{"compound": "Bi2Te2S", "system": "atomically thin sheet", "method": "DFT-HSE06", "conduction band minimum below the vacuum level [eV]": 4.49}
{"compound": "tetragonal Zr2CrB2", "space_group": "P4/mbm", "system": "+2% isotropic strain within the (001) plane", "method": "PET-OMat-S (machine-learned potential)", "remark": "not the ground state", "volume per atom [Å³ per atom]": 13.5}
{"compound": "trigonal Bi2Se", "space_group": "P-3m1", "system": "+2% isotropic strain within the (10-10) plane", "method": "GFN1-xTB (tight binding)", "remark": "doubtful: the cells may differ in a second way, such as a distortion that only some of them made, so their differences needn't come from the stated change", "energy relative to the unstrained structure [meV per atom]": -17.41, "direction-averaged in-plane stress σ_ip (positive for tension) [GPa]": 1.396}
{"compound": "fluorite-type BaCl2", "system": "+1.5% [001] uniaxial strain, lateral dimensions fixed", "method": "DFT (LDA)", "hole effective mass (harmonic mean over directions) [m0]": 1.059, "energy relative to the unstrained structure [meV per atom]": 1.193, "uniaxial stress (+ tensile, − compressive) [GPa]": 0.901}
{"compound": "HfNb3N4", "space_group": "C2/c", "method": "DFT-PBE", "formation energy per atom [eV per atom]": -1.29}
{"compound": "AlB2-type HfB2", "space_group": "P6/mmm", "method": "DFT-PBE", "ρ × λ parallel to the c axis [10⁻¹⁶ Ω m²]": 23.06}
{"compound": "monoclinic InGa3Al2N6", "space_group": "Cm", "system": "+0.75% isotropic strain within the (001) plane", "method": "DFT-PBE", "longest In–X distance (X = first-shell neighbor) [Å]": 2.182, "out-of-plane strain normal to (001) [%]": -0.376}
{"compound": "monoclinic NiVTe4", "space_group": "P2_1/m", "system": "ε_[010] = -2.4%, uniaxial", "method": "MACE-MPA-0 (machine-learned potential)", "volume per atom [Å³ per atom]": 25.8}
{"compound": "Sm6Co2Sn", "space_group": "Immm", "method": "DFT-PBE", "formation energy per atom [eV per atom]": -0.27}
{"compound": "fcc Pt", "system": "-1.2% isotropic strain within the (111) plane", "method": "DFT (LDA)", "lattice parameter a [Å]": 3.890, "ρ_calc [g cm⁻³]": 22.02, "mean NN distance [Å]": 2.726, "shortest bond length from Pt to its first coordination sphere [Å]": 2.726, "longest Pt–X distance (X = first-shell neighbor) [Å]": 2.776, "out-of-plane strain normal to (111) [%]": 1.490, "experiment": "unstrained Pt (cubic, Fm-3m): density 21.5 g/cm³ (298 K); unstrained Pt (face-centered cubic, Fm-3m): a = 3.923 Å"}
{"compound": "TiInO3", "space_group": "R3c", "method": "SevenNet-l3i5 (machine-learned potential)", "remark": "without LO-TO splitting", "highest optical phonon frequency at Γ [cm-1]": 561}
{"compound": "rhombohedral Si", "space_group": "R-3m", "system": "pressurized to 10 GPa", "method": "LAK", "volume per atom [Å³ per atom]": 14.7, "experiment": "Si (Fd-3m) at ambient pressure: volume 20.02 Å³/atom (298 K, diffraction)"}
{"compound": "TaNbAsP", "space_group": "Imm2", "system": "+1.6% uniaxial strain along [010], other dimensions held", "method": "WC", "D(E) averaged from about 0.2 eV below to about 0.2 eV above E_F [states/eV per atom]": 0.153, "avg. Fermi velocity v_F [10⁵ m/s]": 3.434}
{"compound": "trigonal Cu2AlGaO4", "space_group": "P-3m1", "method": "DFT-r2SCAN", "second-order elastic constant C33 [GPa]": 556.9, "second-order elastic constant C44 [GPa]": 36.86, "ν_H": 0.316, "polycrystalline longitudinal elastic wave velocity v_l [km s⁻¹]": 7.018, "isotropic aggregate V_S [km s⁻¹]": 3.643, "Debye temperature from elastic wave velocities [K]": 556.2}
{"compound": "zinc-blende ZnS", "space_group": "F-43m", "method": "DFT-PBE", "lattice parameter a [Å]": 5.445, "ρ_calc [g cm⁻³]": 4.010, "mean NN distance [Å]": 2.358, "shortest bond length from S to its first coordination sphere [Å]": 2.358, "longest S–X distance (X = first-shell neighbor) [Å]": 2.358, "experiment": "a = 5.415 Å (diffraction), density 4 g/cm³ (sphalerite, specific gravity)"}
{"compound": "rhombohedral PbBi", "space_group": "R-3m", "method": "SevenNet-0 (machine-learned potential)", "formation energy per atom [eV per atom]": 0.03}
{"compound": "CaCO3", "space_group": "Ama2", "system": "-1% biaxial strain in the (001) plane", "method": "DFT-PBE", "average electron effective mass [m0]": 2.00}
{"compound": "LaTiFe4Si4", "space_group": "C2/m", "method": "DFT-PBE", "D(E) averaged from about 0.2 eV below to about 0.2 eV above E_F [states/eV per atom]": 0.935, "spin polarisation near the Fermi level [%]": -15.31, "largest single-site spin moment (m_max) [Bohr magnetons]": 0.160}
{"compound": "rhombohedral SrPbF4", "space_group": "R-3m", "system": "+2% (0001) biaxial strain, out-of-plane dimension fixed", "method": "DFT-PBE", "mean NN distance [Å]": 2.575, "shortest bond length from Sr to its first coordination sphere [Å]": 2.546, "longest Sr–X distance (X = first-shell neighbor) [Å]": 2.603}
{"compound": "cubic TiFe2C", "space_group": "Fm-3m", "method": "DFT-r2SCAN", "remark": "doubtful: it includes the strain energy of another functional's geometry", "formation energy per atom [eV per atom]": 0.67}
{"compound": "α-quartz SiO2", "system": "-1.2% isotropic strain within the (0001) plane", "method": "DFT-PBEsol", "volume per atom [Å³ per atom]": 11.8, "experiment": "unstrained SiO2 (P3221): volume 12.57 Å³/atom (diffraction)"}
{"compound": "trigonal Zr3Mo2VN6", "space_group": "P3m1", "method": "DFT-PBEsol", "volume per atom [Å³ per atom]": 10.7}
{"compound": "cubic YAuAl", "space_group": "F-43m", "method": "DFT-r2SCAN", "volume per atom [Å³ per atom]": 23.7}
{"compound": "tetragonal KLaHf2O6", "space_group": "P4/mmm", "method": "SevenNet-0 (machine-learned potential)", "remark": "without LO-TO splitting", "highest optical phonon frequency at Γ [cm-1]": 750}